Calculated properties

Task: estimate the r²SCAN result for ScRh2NiB (No. 123) (ε_biax = -1.5% in the (110) plane) (remark: without LO-TO splitting).
Answer: highest phonon wavenumber at q = 0 (without LO–TO splitting) 662 1/cm

Task: estimate the SevenNet-0 (machine-learned potential) result for CuPtF6 (No. 148).
Answer: volume per atom 13.0 Å³ per atom
When CuPtF6 (P-1) is measured, the volume is 12.28 Å³/atom (diffraction).

Task: estimate the r²SCAN result for AlIn2B2As5 (No. 8).
Answer: D_calc 5.250 g/cm³, nearest-neighbor distance averaged over all atoms 2.254 Å, cell length a 19.91 Å, cell length b 3.813 Å, lattice constant c 5.676 Å and ∠(a, c) of the conventional cell 106.5 degrees

Q: What does WC give for TaIrSi (No. 216)?
A: The theoretical VBM–CBM gap is 0.75 eV.